First-principles data

W2Co8NiGa [P3m1, #156]; PBEsol; magnetic moment: 0.29 μB per atom
MoFe3B4 [Pm, #6]; PBEsol; magnetic moment: 0.56 μB per atom
Hf3Cr2In3 [Immm, #71]; PBEsol (remark: not the ground state); magnetic moment: 0.52 μB per atom
UAsTe [P4/nmm, #129]; LDA; magnetic moment: 0.71 μB per atom; vs expt.: UAsTe (I4/mmm): saturation moment per atom = 0.43 μB (magnetization)
Ti2ZrMoSe8 [C2/m, #12]; LDA; magnetic moment: 0.07 μB per atom
Ir3Fe3Cu2 [Cmmm], -3.6% biaxial strain in the (001) plane, other dimensions held; HSE06; magnetic moment: 1.55 μB per atom
Ta4Cr3C7 [R3, #146], up-up-down spin configuration; r2SCAN; magnetic moment: 0.16 μB per atom
Pb3NiN2O [P4/mmm, #123]; r2SCAN; magnetic moment: 0.20 μB per atom